DFT results

[SG4] Sr2AgAl [P4/mmm] (remark: without LO-TO splitting): ω_max(Γ) = 179 cm-1
[AM05+U] Bi2VSbO8 [I-4], at 20 GPa: average volume per atom = 12 Å³/atom
[r²SCAN] AlB3P2Sb2 [Cmm2]: electronic density of states near the Fermi level (within about 0.2 eV) = 0.016 states/eV per atom
[HISS] Ba2MgInZn2Ga4 [C222]: calculated band gap = 0.0 eV
[PBEsol+DMFT] HfTiSi2S8 [I-4m2], -2.25% uniaxial strain along [100]: calculated band gap = 1.2 eV
[TM] V8Ir [I4/mmm]: formation energy = -0.2 eV per atom
[PET-OMat-S+D3(BJ) (machine-learned potential)] ICl [Cmcm] (remark: doubtful: it relaxed to a cell whose proportions differ from the given one's by over 8%): average volume per atom = 34 Å³/atom [lab value: ICl (P21/c): volume = 35.72 Å³/atom (diffraction)]
[r²SCAN+D3(BJ)-ATM] YFI2 [P6_3/mmc], +1.5% biaxial strain in the (11-20) plane: average volume per atom = 29 Å³/atom
[MACE-MPA-0 (machine-learned potential)] MoNi3 [Pmmm]: softest optical mode frequency at q = 0 (negative if unstable) = 73.77 cm-1
[r²SCAN+D3(BJ)] CB4Cl6O [R3m], at 4.5 GPa (remark: without LO-TO splitting): ω_max(Γ) = 2225 cm-1
[MACE-MPA-0+D3(BJ) (machine-learned potential)] ScSeF [C2/m], +2.25% biaxial strain in the (001) plane: softest optical mode frequency at q = 0 (negative if unstable) = 80.18 cm-1
[Stillinger-Weber (force field)] ordered CdS0.75Te0.25 [Cm], -0.5% uniaxial strain along [100]: average volume per atom = 27 Å³/atom
[r²SCAN] Cu6SnWSe4S4 [Imm2], +2.4% biaxial strain in the (010) plane, other dimensions held: elastic strain energy = 9.616 meV per atom, half-trace of the in-plane stress tensor (compression negative) = 2.893 GPa
[HSE] Zr4NiCu [Cmmm]: formation energy = -0.2 eV per atom
[PET-OMat-S (machine-learned potential)] BeCdSn2Bi4 [I-4]: formation energy = 0.2 eV per atom
[DD-RSH-CAM] Be2Mg2STe3 [P-4m2]: calculated band gap = 3.0 eV